monoclinic aluminum orthoniobate (space group C2/m) by HSE06@PBE -> calculated band gap 5.54 eV
GaIn2Te2Se (space group P3m1) by PBEsol -> density of states within about 0.4 eV of the Fermi level 0.387 states/eV per atom
lithium copper aluminum arsenide (Li2CuAlAs2) (space group R3m) by PET-MAD-S 1.6 (machine-learned potential) -> energy of formation -0.56 eV per atom
CuAl3 (space group C2/m), (010) surface, 5.6 Å film by PBE (remark: doubtful: it includes the strain energy of another functional's geometry) -> surface energy 0.98 J/m²
GeSi11 (space group Cm), neutral silicon vacancy (V_{Si}) (site 1 of 11), 36-atom cell, Ge-rich growth conditions by r²SCAN (remark: doubtful) -> defect formation energy 3.65 eV
yttrium monoaluminate (space group R-3c), (11-20) facet, film 10.6 angstroms in thickness by HSE06@PBE -> ionization potential 7.74 eV
lithium nitride hydride (space group I41/a), (001) facet, film 7.4 angstroms in thickness by HSE06@PBE -> calculated smallest direct gap 2.121 eV
ordered Ge0.5Si0.5O2 (space group Pmn21) by r²SCAN (remark: doubtful: it includes the strain energy of another functional's geometry) -> energy of formation -2.36 eV per atom
MnWO4 (space group P2/c), (001) surface, 10.0 Å film by PBEsol -> surface energy 1.11 J/m²
PtZrSe3Te (space group P3m1), antimony-on-tellurium substitution (Sb_{Te}), 1 out of 4 by PBE+D3(BJ) -> density of states within about 0.4 eV of the Fermi level 0.374 states/eV per atom
gold indium antimonide (Au2InSb) (space group P21/m), (100) facet, film 11.2 angstroms in thickness by PBE+D3(BJ) -> calculated band gap 0.00 eV
hafnium tantalum carbide (Hf2TaC3) (space group P-3m1), neutral carbon vacancy (V_{C}) (next to 6 Hf), 24 atoms per supercell by AM05 -> density of states within about 0.4 eV of the Fermi level 0.236 states/eV per atom
zirconium titanium nitride (ZrTiN) (space group Pmn21), (100) facet, film 4.8 angstroms in thickness by PBE -> surface energy 2.20 J/m²
B2 MnPd (space group Pm-3m), (110) surface, 8.7 Å film by SevenNet-0 (machine-learned potential) (remark: not the ground state) -> surface energy 1.10 J/m²
vanadium molybdenum telluride (VMo3Te8) (space group Pm), bromine-on-tellurium substitution (Br_{Te}) (site 4 of 8), 1 out of 16 by r²SCAN -> density of states within about 0.4 eV of the Fermi level 0.343 states/eV per atom
Co-Pt-Ni compound CoPtNi, (001) surface slab, approximately 13 Å in thickness, {0001}-oriented with respect to the parent hexagonal axes by PBEsol -> work function 4.97 eV
wurtzite indium monophosphide (space group P63mc), (10-10) facet, film 14.2 angstroms in thickness by LDA -> mean distance to the nearest neighbour 2.493 Å, distance between the film's outermost nuclei 12.38 Å, shortest distance between two atoms 2.425 Å
ordered PbS0.8Se0.2 (space group C2/m) by PET-OMat-S (machine-learned potential) -> volume 27.6 Å³ per atom
indium gallium aluminum oxide (InGa2AlO6) (space group R3), neutral gallium vacancy (V_{Ga}) (site 2 of 2), supercell size: 40 atoms, reference: pure elements by PBE -> defect formation energy 8.02 eV
CdMnTe2 (space group P-3m1), (11-20) surface, 6.4 Å film by PBE -> calculated band gap 0.00 eV [observed: bulk CdMnTe2 (alloy, F-43m): band gap = 2.2 eV (293 K, optical absorption edge)]
indium gallium selenide (In2GaSe3), nanosheet by PBEsol -> electron affinity 3.94 eV
α-elemental tin (space group Fd-3m) by PBE -> volume 36.8 Å³ per atom [observed: volume = 34.19 Å³/atom (diffraction)]
SnNbS3Se (space group P3m1), neutral sulfur vacancy (V_{S}) (site 1 of 3), 24 atoms per supercell by optB88-vdW -> density of states within about 0.4 eV of the Fermi level 0.360 states/eV per atom
CaFCl (space group P63/mmc), (11-20) facet, film 3.9 angstroms in thickness by revPBE -> electron affinity 2.41 eV